DFT results

formula  space group  system  functional  average volume per atom [Å^3/atom]  experiment
Na3AlP2  C2/c  -1.5% biaxial strain in the (001) plane  r2SCAN  21.7  unstrained Na3AlP2 (Ibam): volume 22.63 Å³/atom (diffraction)